{"formula": "NbCo₃", "sg": "Pm-3m", "case": "lattice fixed to that of NbZn₃", "xc": "MACE-MPA-0 (machine-learned potential)", "polycrystalline longitudinal sound velocity [km/s]": 3.567, "polycrystalline transverse sound velocity [km/s]": 2.225, "Debye temperature Θ_D from the average sound velocity [K]": 293.8}
{"formula": "CrFePt₂Cd₂", "sg": "R3m", "xc": "PET-OMat-S (machine-learned potential)", "remark": "not the ground state", "C44 [GPa]": 10.18}
{"formula": "TaTiSi₂", "sg": "Cmmm", "case": "(010)-plane biaxial strain: -0.8%", "xc": "DFT (LDA)", "lattice constant a [angstrom]": 3.482, "cell length b [angstrom]": 4.481, "c [angstrom]": 7.385, "density ρ [g/cc]": 8.213, "mean NN distance [angstrom]": 2.518, "shortest Si–X distance (X in the first shell) [angstrom]": 2.497}
{"formula": "YLuO₃", "sg": "P3m1", "xc": "DFT-PBE", "electron band mass [m₀]": 0.45}
{"formula": "ordered SnS₁.₂₅Se₀.₇₅", "case": "sheet, +1% in-plane uniaxial strain perpendicular to the shortest lattice vector", "xc": "HSEsol", "remark": "doubtful", "E_vac − E_VBM [eV]": 6.68}
{"formula": "VSe₂", "sg": "P-3m1", "xc": "DFT-r2SCAN", "remark": "not the ground state; doubtful", "total density of states (TDOS) at E_F [states/eV per atom]": 0.390, "average band velocity magnitude at E_F [10⁵ m/s]": 2.556}
{"formula": "Mg₂Co₂ZnO₅", "sg": "P1", "xc": "DFT-r2SCAN", "net magnetic moment μ [μB/atom]": 0.00}
{"formula": "LaSc₂AlO₆", "sg": "Pmn2₁", "xc": "DFT-r2SCAN", "formation enthalpy [eV atom⁻¹]": -3.53}
{"formula": "cubic PbHfO₃", "sg": "Pm-3m", "expt.": "PbHfO3 (Pbam): volume = 13.97 Å³/atom (diffraction)", "xc": "DFT-PBEsol", "V/N [Å3/atom]": 13.9}
{"formula": "Mg₂ZnSTe₂", "sg": "P3m1", "xc": "DFT-PBE", "bulk modulus [GPa]": 39}
{"formula": "CdAl₂SnO₆", "sg": "P-6m2", "case": "pressure: 9 GPa", "xc": "DFT-r2SCAN", "computed energy gap [eV]": 0.00}
{"formula": "chalcopyrite AgAlSe₂", "sg": "I-42d", "expt.": "band gap = 2.55 eV (chalcopyrite)", "xc": "DFT-HSE06", "computed minimum vertical band gap [eV]": 2.253}
{"formula": "ordered Na₀.₇₅Li₀.₂₅VO₃", "sg": "C2", "xc": "PBE+U", "net magnetic moment μ [μB/atom]": 0.00}
{"formula": "Ag₃Bi₂AsS₆", "sg": "P-3m1", "case": "lattice fixed to that of Ag₃Bi₂SbS₆", "xc": "DFT-PBE", "mean NN distance [angstrom]": 2.794, "⟨d⟩ from the As site to its 6 NNs [angstrom]": 2.704}
{"formula": "MnAl", "sg": "Pm-3m", "xc": "DFT-PBEsol", "remark": "doubtful", "density of states within about 0.2 eV of the Fermi energy [states/eV per atom]": 0.995, "average band velocity magnitude at E_F [10⁵ m/s]": 2.695, "near-E_F spin polarization [%]": -82.62}
{"formula": "Ga₅AlN₆", "sg": "P3m1", "case": "(0001)-plane biaxial strain: +0.8%", "xc": "GFN1-xTB (tight binding)", "V/N [Å3/atom]": 13.0}
{"formula": "RbPbI₂Br", "sg": "Pmmm", "case": "pressure: 6 GPa", "xc": "optB88-vdW", "electron band mass [m₀]": 0.26}
{"formula": "monoclinic Na₃ScF₆", "xc": "DFT-r2SCAN", "computed minimum vertical band gap [eV]": 7.934}
{"formula": "Pb2ZrRuO6", "sg": "C2/m", "xc": "SevenNet-0 (machine-learned potential)", "remark": "without LO-TO splitting", "highest phonon wavenumber at q = 0 (without LO–TO splitting) [cm⁻¹]": 677}
{"formula": "3C-SiC", "sg": "F-43m", "case": "+1.5% biaxial strain in the (001) plane", "expt.": "unstrained SiC (β, F-43m): density = 3.22 g/cm³ (X-ray density)", "xc": "DFT-PBEsol", "density ρ [g/cc]": 3.155, "mean NN distance [angstrom]": 1.900, "shortest C–X distance (X in the first shell) [angstrom]": 1.900, "longest C–neighbour distance in the first coordination sphere [angstrom]": 1.900, "lattice strain Δd/d_0 of the (001) planes [%]": -1.077}
{"formula": "TiSSe", "case": "sheet", "xc": "DFT (LDA)", "formation enthalpy [eV atom⁻¹]": -1.26}
{"formula": "ordered Ga₀.₅Al₀.₅N", "sg": "P3m1", "case": "(0001)-plane biaxial strain: -1%", "xc": "DFT-PBEsol", "lattice constant a [angstrom]": 3.116, "c [angstrom]": 5.127, "density ρ [g/cc]": 4.804, "mean NN distance [angstrom]": 1.902, "shortest Al–X distance (X in the first shell) [angstrom]": 1.894, "longest Al–neighbour distance in the first coordination sphere [angstrom]": 1.895}
{"formula": "Cd2InAl3O8", "sg": "Cm", "xc": "PBEsol+D3", "remark": "doubtful: it includes the strain energy of another functional's geometry", "formation enthalpy [eV atom⁻¹]": -2.18}
{"formula": "HfN", "sg": "P6₃/mmc", "case": "(0001)-plane biaxial strain: -2%", "xc": "DFT-PBEsol", "remark": "doubtful", "average band velocity magnitude at E_F [10⁵ m/s]": 5.192}
{"formula": "ordered Hf₀.₅Zr₀.₅O₂", "sg": "Cmmm", "case": "(001)-plane biaxial strain: -2%", "xc": "PBE0@PBE", "computed minimum vertical band gap [eV]": 6.535}
{"formula": "ordered Ba₀.₅Sr₀.₅ZrO₃", "sg": "Amm2", "xc": "DFT-PBEsol", "longest Ba–neighbour distance in the first coordination sphere [angstrom]": 3.019}
{"formula": "Mg₂TiO₄", "sg": "Fd-3m", "case": "pressure: 10 GPa", "xc": "MACE-MPA-0 (machine-learned potential)", "V/N [Å3/atom]": 10.2}
{"formula": "TaWMo", "sg": "Fmm2", "case": "+1.6% (001) biaxial strain, out-of-plane dimension fixed", "xc": "DFT (LDA)", "mean NN distance [angstrom]": 2.716, "shortest W–X distance (X in the first shell) [angstrom]": 2.690, "longest W–neighbour distance in the first coordination sphere [angstrom]": 2.798}
{"formula": "ordered Mg₀.₇₅Cd₀.₂₅O", "sg": "Pm-3m", "xc": "revPBE", "computed energy gap [eV]": 1.09}
{"formula": "bcc Nb", "expt.": "bulk modulus = 170 GPa (polycrystal, 293 K)", "xc": "GFN1-xTB (tight binding)", "bulk modulus [GPa]": 101}
{"formula": "MoW3S6Se2", "sg": "Cm", "case": "-1.6% uniaxial strain along [001]", "xc": "PBE+D3(BJ)", "directionally averaged hole effective mass (harmonic mean) [m₀]": 0.744, "total energy per atom referenced to zero strain [meV per atom]": 3.412, "uniaxial stress σ (positive in tension) [GPa]": -3.735}
{"formula": "GeScSbTe₄", "case": "sheet", "xc": "DFT-PBE", "formation enthalpy [eV atom⁻¹]": -0.48}